| formula | symmetry | functional | remark | energy of formation [eV per atom] | measured |
|---|---|---|---|---|---|
| KAgSnCl6 | No. 149 | PBEsol | - | -1.14 | - |
| BaSrZnSi | No. 160 | HSE06 | doubtful: it includes the strain energy of another functional's geometry | -0.34 | - |
| Ag7In | Fm-3m | HSE06 | - | -0.04 | - |
| LaAl3 | Pm-3m | PET-OMat-S (machine-learned potential) | - | -0.30 | LaAl3 (P63/mmc): formation enthalpy = -176 kJ/mol (powder, direct calorimetry) |
| Sr2Pt3Sn | No. 166 | PET-OMat-S (machine-learned potential) | - | -0.82 | - |
| EuCoGe3 | No. 107 | N12 | - | -0.61 | - |
| Ni2AlSi2 | P-3m1 | r2SCAN+rVV10 | - | -0.43 | - |
| TaW3 | No. 63 | HSE06 | - | -0.09 | - |
| NbZnCu4 | No. 216 | PBEsol | - | 0.09 | - |
| ordered Ca0.2Sr0.8Se0.6S0.4 | No. 8 | PBEsol | - | -2.11 | - |
| ordered Cs0.5K0.5NaS | No. 99 | PBEsol | - | -1.08 | - |
| BaCdIn3 | I-4m2 | MACE-MPA-0 (machine-learned potential) | - | -0.36 | - |
| Y2OSeF2 | No. 166 | PBEsol | - | -3.43 | - |
| In4Sn4BiSb3 | P-43m | r2SCAN | - | 0.19 | - |
| ordered Sn0.5Ge0.5Se | No. 8 | revTPSS | doubtful: it includes the strain energy of another functional's geometry | -0.27 | - |
| GaBP2 | No. 156 | PBEsol+D3(BJ) | doubtful: it includes the strain energy of another functional's geometry | -0.14 | - |